Ca2Mg4Zn [R-3m] by DFT-LDA => ΔH_f -0.09 eV/atom
CsVCl₆(010) surface [C2/m], 6.9-Å-thick slab by hybrid DFT (HSE06) => E_vac − E_VBM 7.89 eV
CaIrIn₂ [Cmcm] by GAM => N(E) within ~0.2 eV of E_F 0.464 states/eV per atom
In₃PSb₂ [P3m1], substitutional Sn impurity at the P site (site 2 of 2), 1-in-6 replacement by HSE12s (remark: doubtful: a missing or small moment may come from starting with too little spin, or none) => net magnetic moment of the simulation cell (spin only) 0.000 Bohr magnetons, largest local magnetic moment (spin contribution) 0.000 Bohr magnetons
ZnGa₂S₂Te₂ [P1] by PET-OMat-S (machine-learned potential) => ΔH_f -0.53 eV/atom
Ca₅N₂SeS [Cm] by DFT (r2SCAN) => theoretical band gap E_g 1.78 eV
BaIn₂Te₄ [Cccm] by hybrid DFT (HSE06) => lattice parameter a 7.215 Å, lattice parameter b 12.22 Å, c 12.33 Å; vs lab value: a = 7.142, b = 12.034, c = 12.107 Å (single crystal, 298 K, single-crystal X-ray diffraction, on the paper's own axes)
BaSrMg4 [F-43m], neutral Ba interstitial, 24-atom cell by hybrid DFT (HSE06) => N(E) within ~0.4 eV of E_F 0.636 states/eV per atom
HfS₃ [P2₁/m], substitutional Ag impurity at the S site (site 2 of 3), 1-in-24 replacement by r2SCAN+rVV10 => lattice parameter a 5.017 Å, lattice parameter b 3.595 Å, c 9.027 Å, average distance from the dopant atom to the nearest neighboring atom 2.430 Å, volumetric strain based on volume per atom -1.057 %
lacroixite (NaAlPO₄F), substitutional Si impurity at the P site, 1-in-4 replacement by r2SCAN+rVV10 => net magnetic moment of the simulation cell (spin only) 1 Bohr magnetons, largest local magnetic moment (spin contribution) 0.278 Bohr magnetons
TiW4CN4 [Amm2] by r2SCAN+SOC => N(E) within ~0.4 eV of E_F 0.324 states/eV per atom
LuO₂ [C2/m], substitutional Ti impurity at the Lu site, 1-in-8 replacement by DFT (PBEsol) => theoretical E_LUMO − E_HOMO 0.000 eV
ZrTiMoPd [F4̄3m] by DFT (r2SCAN) => mean atomic volume 16.9 Å³/atom
PtSeTe [C2/m], substitutional Br impurity at the Te site, 1-in-12 replacement by N12 (remark: doubtful: it includes the strain energy of another functional's geometry) => substitution energy 0.42 eV
Zr₂Pt₃NiSi₄ [P4̄m2], neutral Ni-site vacancy, cell size N_atoms = 40 by hybrid DFT (HSE06) (remark: doubtful: the average over energy may be far from the value at the Fermi level itself, and can even change the other way) => N(E) within ~0.4 eV of E_F 0.273 states/eV per atom
As₂Se₃ [Pnma] by DFT (PBEsol) => mean atomic volume 23.6 Å³/atom; vs lab value: As2Se3 (P21/c): volume 25.62 Å³/atom (diffraction)
VPtGa [I4mm] by PET-OMat-S (machine-learned potential) => mean atomic volume 14.5 Å³/atom
Au8ZnAl2 [P-1], (100) surface, 9.0 Å film by hybrid DFT (HSE06) (remark: doubtful: the cells may differ in a second way, such as a distortion that only some of them made, so their differences needn't come from the stated change) => N(E) within ~0.2 eV of E_F 0.233 states/eV per atom
Ti4CoIr3Ge4 [Pm] by PET-OMat-S (machine-learned potential) => ΔH_f -0.69 eV/atom
ReCr₂O₆(001) surface [P4₂/mnm], 9.0-Å-thick slab by r2SCAN+rVV10 (remark: doubtful: it includes the strain energy of another functional's geometry) => surface energy per unit area 2.06 J/m2
ordered Ag₃In₀.₅Al₀.₅ [R3̄] by DFT (PBEsol) => ΔH_f -0.03 eV/atom
W₂IrRh₅ [Amm2] by MS-B86bl => N(E) within ~0.4 eV of E_F 0.661 states/eV per atom
CaMgBi(100) surface [I4/mmm], 4.5-Å-thick slab by r2SCAN+SOC (remark: doubtful: it includes the strain energy of another functional's geometry) => surface energy per unit area 0.68 J/m2
GeS [P6₃mc], atomically thin sheet, 3-layer by DFT-LDA (remark: doubtful: the smearing may have much effect on the result) => EA 5.42 eV; vs lab value: GeS (Pnma): electron affinity 4.11 eV (photoemission ionisation energy minus band gap)
HfSe₃ [P2₁/m] by rVV10 => mean atomic volume 24.4 Å³/atom
Cd₄Sn₅GeO₁₆ [P1̄], neutral interstitial Sn, cell size N_atoms = 26 by hybrid DFT (HSE06) => theoretical widest DOS gap near the Fermi level E_F 1.451 eV, theoretical E_LUMO − E_HOMO 1.451 eV
CuSn₂S₄ [Fd3̄m] by DFT (PBEsol) => N(E) within ~0.4 eV of E_F 0.372 states/eV per atom
K₂MnCl₄Br₂(101) surface [I4/mmm], 22.6-Å-thick slab by vdW-DF2 => magnetic moment 0.33 Bohr magnetons per atom
Zr₆ZnBiSb [P6̄] by DFT (PBEsol) => mean atomic volume 21.7 Å³/atom
TaMoN₂(112̄0) surface [P6̄m2], 5.7-Å-thick slab by optB88-vdW (remark: doubtful: it includes the strain energy of another functional's geometry) => surface energy per unit area 2.73 J/m2
BaZnOS [Pca21], (110) surface, 10.2 Å film by hybrid DFT (HSE06) => E_vac − E_VBM 4.82 eV
Sc3Cu [Pnma], Zn substituting for Cu, 1 in 8 by BEEF-vdW (remark: doubtful: it includes the strain energy of another functional's geometry) => substitution energy -0.07 eV